Calculated properties

rhombohedral Ag$_3$AsSe$_3$ (R3c, #161), (0001) plane strained biaxially by +0.75% by PBE0 => calculated minimum vertical band gap 2.394 eV
rhombohedral Sn$_2$GeSiO$_8$ (R3m, #160) by LDA => calculated minimum vertical band gap 2.376 eV
hexagonal intermetallic MoSn$_2$ (P6$_2$22, #180) by HSE06@PBE (remark: doubtful: the step to a band edge, which was taken from another method's bands, may not hold here) => calculated minimum vertical band gap 0.760 eV
cubic LaAlO$_3$, (001) plane strained biaxially by +0.8% by HSE06@PBE => calculated minimum vertical band gap 5.227 eV; vs measured: unstrained LaAlO3 (R-3c): band gap 5.6 eV (single crystal, optical measurement)
rhombohedral Cd$_2$Sn$_2$SSe$_3$ (R3m, #160), (10-10) plane strained biaxially by +2% by HSE06 => calculated minimum vertical band gap 0.801 eV
tetragonal magnesium lead zinc telluride MgPbZn$_2$Te$_4$ (P-4m2, #115) by HSE06 => calculated minimum vertical band gap 1.990 eV
cubic ordered Mg$_{0.75}$Cd$_{0.25}$Te (P-43m, #215) by HSE06@PBE => calculated minimum vertical band gap 2.505 eV; vs measured: Mg0.75Cd0.25Te (alloy, F-43m): band gap 2.8 eV (film)
monoclinic potassium lead tin oxide K$_2$PbSnO$_3$ (C2, #5) by PBE+D3(BJ) => calculated minimum vertical band gap 1.250 eV
InScO3 (C2/m) by r²SCAN => calculated minimum vertical band gap 3.604 eV
corundum-type In$_2$O$_3$ (R-3c, #167) by revPBE => calculated minimum vertical band gap 1.102 eV; vs measured: In2O3 (cubic, Ia-3): band gap 2.8 eV (direct)
ScGaN2 (C2/m), +2% biaxial strain in the (001) plane by LDA => calculated minimum vertical band gap 1.181 eV
SbInSe2Te (R3m), on the lattice of SbGaSe2Te by optB88-vdW (remark: doubtful: the gap is so narrow that the bands may be crossed or inverted) => calculated minimum vertical band gap 0.218 eV
ordered WS$_{0.5}$Se$_{1.5}$, 2D sheet by GFN1-xTB (tight binding) => calculated minimum vertical band gap 2.080 eV
rhombohedral ordered Cd$_{0.5}$Zn$_{0.5}$Se (R3m, #160) by GGA-PBEsol => calculated minimum vertical band gap 0.492 eV; vs measured: Cd0.5Zn0.5Se (alloy, F-43m): band gap 2.1 eV (experimental value quoted from Adachi's 2009 compilation)
monoclinic magnesium zinc chloride Mg$_2$ZnCl$_6$ (C2/m, #12), (001) plane strained biaxially by +2% by HSE06@PBE => calculated minimum vertical band gap 5.908 eV
trigonal CdZnSSe (P3m1, #156), (0001) plane strained biaxially by -1% by HSE06@PBE => calculated minimum vertical band gap 1.996 eV; vs measured: Cd0.5Zn0.5S0.5Se0.5 (wurtzite, P63mc): band gap 2.43 eV (film, 300 K, optical transmission)